Simulation summary

When ZnS in P3m1 (+2.4% biaxial strain in the (0001) plane, other dimensions held) is calculated with GW (G0W0@PBE), the calculated direct band gap is 3.070 eV. When unstrained ZnS (sphalerite, F-43m) is measured, the band gap is 3.7 eV (0 K).
We ran HSE06+D3(BJ) on V2S5 in #11 ((001) plane strained biaxially by -0.5%) and found that its calculated direct band gap is 0.472 eV, its strain energy Es is 0.400 meV per atom and its average in-plane stress (σxx + σyy)/2 (tensile > 0) is -0.655 GPa.
When Pd3In in #221 (uniaxial [001] strain of -1%) is calculated with PET-OMAD-S (machine-learned potential), the strain energy Es is 0.306 meV per atom and the applied uniaxial stress (σ > 0 for tension) is -0.583 GPa.
When SrSi2 in #164 is calculated with DFT-PBEsol, the mean atomic volume is 22.7 Å³/atom. Experiment gives SrSi2 (P4332) a volume of 23.04 Å³/atom (diffraction).
We ran rigid-ion Morse (force field) on Ca2Zn3O5 in #160 and found that its mean atomic volume is 14.2 Å³/atom.
When Hf4NiCu in #123 is calculated with DFT (r2SCAN) (remark: without LO-TO splitting), the highest phonon wavenumber at q = 0 (without LO–TO splitting) is 169 cm^-1.
We ran DFT (r2SCAN) on YPtP in #187 and found that its unit cell dimension a is 4.101 angstrom, its c is 3.918 angstrom, its density ρ is 9.164 g cm⁻³ and its average nearest-neighbor distance ⟨dNN⟩ is 2.603 angstrom.
When anatase TiO2 in #141 ((100) plane strained biaxially by +2%) is calculated with r2SCAN0, the calculated band gap Eg is 4.75 eV. In the lab, unstrained TiO2 (anatase, I41/amd) shows a band gap of 3.2 eV (bulk).
We ran HSE06+BSE on CaSc2ZrO6 in #146 and found that its EB of the lowest-lying direct exciton is 0.909 eV, its optical gap (lowest bright exciton) is 5.312 eV and its refractive index n at 589 nm with electron-hole interaction is 2.131.
When Ca3NP in #194 is calculated with DFT-PBEsol, the highest zone-center phonon frequency of the computed cell is 640.2 cm^-1.
We ran DFT (r2SCAN) on MoVN in #156 and found that its ΔEf is -0.59 eV/atom.
We ran DFT (r2SCAN) on Cu3C in R-3c (on the lattice of Ni3C) and found that its average nearest-neighbor distance ⟨dNN⟩ is 1.885 angstrom and its mean bond length between the Cu site and its 2 nearest neighbours is 1.885 angstrom.
When YAlO3 in #156 ((0001) plane strained biaxially by -3%) is calculated with PBEsol on HSE06 bands with spin–orbit coupling, the mean mobility of electrons over crystal directions at 300 K is 90.56 cm²/(V s), the directionally averaged electron mobility in the plane of the applied strain at T = 300 K is 107.9 cm²/(V s) and the 300 K electron mobility, perpendicular to the plane of strain is 55.89 cm²/(V s).
We ran MS2 on HfNbInAl in #99 and found that its ΔEf is -0.26 eV/atom.
We ran PET-OMat-S (machine-learned potential) on LuNiF6 in #148 (cell parameters taken from LuRhF6) (remark: without LO-TO splitting) and found that its highest phonon wavenumber at q = 0 (without LO–TO splitting) is 645 cm^-1.
We ran PBEsol+SOC on MnVF6 in R-3 and found that its DOS within ~0.2 eV of EF is 0.829 states/eV per atom, its largest single-site spin moment (m_max) is 4.307 μ_B and its maximum absolute local orbital moment is 0.072 μ_B.
We ran DFT (LDA) on CrB4 in #71 (uniaxial [100] strain of +1.6%) and found that its calculated band gap Eg is 0.00 eV.
When RuCu8 in #139 is calculated with DFT-PBEsol, the lowest optical phonon frequency at Γ (imaginary shown as negative) is 143.3 cm^-1.
When HfTi4S10 in C2/m (+1.6% biaxial strain in the (001) plane) is calculated with EV93, the calculated band gap Eg is 0.36 eV.
When SrMgZnSi2 in #119 is calculated with WC, the mean atomic volume is 20.3 Å³/atom.
We ran HSE06+D3 on N3Cl in #36 (P = 4 GPa) and found that its d_max from Cl to its first coordination shell is 1.713 angstrom and its relative change in volume ΔV/V0 is -22.42 %.
We ran PET-OMat-S (machine-learned potential) on MoNbV4 in #216 (remark: without LO-TO splitting) and found that its highest phonon wavenumber at q = 0 (without LO–TO splitting) is 398 cm^-1.
We ran DFT (r2SCAN) on BaAg3In in I4mm and found that its ΔEf is -0.25 eV/atom.
When Zn4InGaO7 in P63/mmc (-3.6% biaxial strain in the (11-20) plane) is calculated with DFT-PBEsol, the mean atomic volume is 11.4 Å³/atom.
We ran optPBE-vdW on Ba3SnO in #74 and found that its mean atomic volume is 33.0 Å³/atom. Experimentally, Ba3SnO (Pm-3m) has a volume of 32.34 Å³/atom (diffraction).
We ran DFT (LDA) on Ca2MgNSb in P4/mmm (remark: without LO-TO splitting) and found that its highest phonon wavenumber at q = 0 (without LO–TO splitting) is 473 cm^-1.
When ordered Sc0.4Ga0.2Al0.4N in #160 is calculated with SevenNet-0+D3(BJ) (machine-learned potential), the Voigt–Reuss–Hill shear modulus is 118.0 GPa, the isotropic Young's modulus in the Voigt–Reuss–Hill (VRH) scheme is 304.1 GPa, the elastic stiffness c11 is 403.4 GPa, the elastic stiffness c12 is 173.8 GPa, the elastic stiffness c13 is 126.8 GPa and the elastic stiffness c33 is 493.3 GPa.
When ordered Mg0.5Zn0.5O in #187 (P = 2 GPa) is calculated with HSE06+BSE, the refractive index n at 589 nm with electron-hole interaction is 1.980.
When Sn2S2SeTe in P3m1 (on the lattice of Ti2S2SeTe) is calculated with rVV10, the lowest optical phonon frequency at Γ (imaginary shown as negative) is 38.15 cm^-1.
We ran DFT-PBEsol on Y2NiAg in Amm2 and found that its lowest optical phonon frequency at Γ (imaginary shown as negative) is 99.92 cm^-1.
When Ga2Se2Te in #109 ((100) plane strained biaxially by +4.5%) is calculated with MS1, the mean atomic volume is 32.0 Å³/atom. As measured, unstrained Ga2Se2Te (I41md) has a volume of 28.26 Å³/atom (diffraction).
When NaAgTe in #67 is calculated with PET-MAD-S 1.6+D3(BJ) (machine-learned potential), the mean atomic volume is 30.1 Å³/atom.